Crystal  Symmetry  System  Method  Result  lab value
hexagonal Y3IrAl3SnGe  P-6  [11-20] axis strained uniaxially by -0.75%  r²SCAN  lattice constant a 7.108 Å; lattice constant c 4.270 Å; density 6.529 g/cm³; mean distance to the nearest neighbour 2.767 Å; shortest distance from Ge to its first shell of neighbours 2.801 Å; longest distance from Ge to its first shell of neighbours 2.992 Å  -
pyrite-type RuS2  Pa-3  -  r2SCAN+D3(BJ)  lattice constant a 5.606 Å; density 6.229 g/cm³; mean distance to the nearest neighbour 2.231 Å; shortest distance from Ru to another atom 2.350 Å  a = 5.58 Å (pyrite), density = 6.14 g/cm³ (C2 type)
monoclinic intermetallic NbAl6  C2/m  [001] axis strained uniaxially by +0.8%  r²SCAN  lattice constant a 9.533 Å; lattice constant b 2.838 Å; lattice constant c 8.627 Å; density 3.683 g/cm³; mean distance to the nearest neighbour 2.769 Å; shortest distance from Nb to its first shell of neighbours 2.810 Å  -
monoclinic zirconium tantalum tin sulfide (ZrTaSnS6)  Cm  +1% biaxial strain parallel to (001)  r2SCAN+D3(BJ)  lattice constant a 13.41 Å; lattice constant b 3.593 Å; lattice constant c 8.559 Å; density 4.847 g/cm³; mean distance to the nearest neighbour 2.501 Å; shortest distance from Sn to its first shell of neighbours 2.561 Å  -
Rb2Al2Se3S  Pm  -  GGA-PBEsol  lattice constant a 7.180 Å; lattice constant b 5.967 Å; lattice constant c 7.211 Å; density 3.049 g/cm³; mean distance to the nearest neighbour 2.604 Å; β of the conventional cell 119.5 °  -
scheelite-type LuVO4  I41/a  -  r²SCAN  lattice constant a 4.981 Å; lattice constant c 11.00 Å; density 7.053 g/cm³; mean distance to the nearest neighbour 1.825 Å; shortest distance from V to its first shell of neighbours 1.729 Å; longest distance from V to its first shell of neighbours 1.729 Å  LuVO4 (zircon-type, I41/amd): density = 6.266 g/cm³ (single crystal, 296 K, X-ray density, single-crystal X-ray diffraction)
monoclinic titanium cobalt germanide (Ti2CoGe2)  C2/m  at a pressure of 15 GPa  r²SCAN  lattice constant a 9.149 Å; lattice constant b 3.701 Å; lattice constant c 8.915 Å; density 7.344 g/cm³; mean distance to the nearest neighbour 2.362 Å; mean distance from the Ti site to its first shell of neighbours 2.768 Å  -
orthorhombic intermetallic MnPd3Ag4  Immm  alternating spin-up and spin-down (001) planes  r²SCAN  lattice constant a 4.083 Å; lattice constant b 3.919 Å; lattice constant c 16.07 Å; density 10.41 g/cm³; mean distance to the nearest neighbour 2.781 Å  -
tetragonal intermetallic Co5Ga4Al  P4/mmm  [110] axis strained uniaxially by -0.75%  r²SCAN  lattice constant a 2.830 Å; lattice constant c 14.25 Å; density 8.737 g/cm³; mean distance to the nearest neighbour 2.449 Å; shortest distance from Co to its first shell of neighbours 2.445 Å; longest distance from Co to its first shell of neighbours 2.468 Å  -
tetragonal barium iridium oxide (Ba2IrO4)  I4/mmm  -2% biaxial strain parallel to (001)  r²SCAN  lattice constant a 3.942 Å; lattice constant c 13.52 Å; density 8.392 g/cm³; mean distance to the nearest neighbour 2.213 Å; shortest distance from O to its first shell of neighbours 1.971 Å; longest distance from O to its first shell of neighbours 2.085 Å  unstrained Ba2IrO4 (K2NiF4-type layered perovskite, tetragonal, I4/mmm): a = 4.03, c = 13.333 Å
monoclinic intermetallic WCo4Rh4  Cm  +2% biaxial strain parallel to (100)  GGA-PBEsol  lattice constant a 11.12 Å; lattice constant b 3.705 Å; lattice constant c 7.962 Å; density 12.06 g/cm³; mean distance to the nearest neighbour 2.560 Å; shortest distance from Rh to its first shell of neighbours 2.547 Å  -
SrCu2O2  I41/amd  -  HSE06  lattice constant a 5.498 Å; lattice constant c 9.834 Å; density 5.513 g/cm³; mean distance to the nearest neighbour 1.968 Å; shortest distance from O to its first shell of neighbours 1.846 Å; longest distance from O to its first shell of neighbours 1.846 Å  a = 5.469, c = 9.826 Å (powder), density = 5.51 g/cm³ (single crystal, direct density measurement)